Compound  Space group  Case  Functional  Remark  Result  measured
Zr4N3O  Cmmm  -  r2SCAN+rVV10  -  theoretical band gap 0.00 eV  -
Li2BaCrO4  I-42m  AFM ↑↓↑↓  DFT (LDA)  -  magnetic moment 0.00 μB/atom  -
Sc2FeTl4Sn2  I4/mmm  -  hybrid DFT (HSE06)  doubtful: it relaxed to a cell whose proportions differ from the given one's by over 8%  theoretical band gap 0.00 eV  -
C18H10S4  P-1  at 2 GPa  r2SCAN+rVV10  -  hole mass (harmonic mean over directions) 1.020 m_e  -
Sr2Y2O2S3  C2/m  -  EV93  doubtful  hole mass (harmonic mean over directions) 0.887 m_e  -
wurtzite zinc telluride  -  -  B3PW91  -  theoretical band gap 2.48 eV  ZnTe (P63mc): band gap 2.3 eV (nanostructure, micro-photoluminescence of single nanowires at room temperature)
CO2-III  Cmce  -  rVV10  -  volume 13.7 Å³/atom  CO2 (Pa-3): volume 14.82 Å³/atom (150 K, diffraction)
DyCuPb  P4/nmm  -  DFT (PBEsol)  -  volume 24.7 Å³/atom  -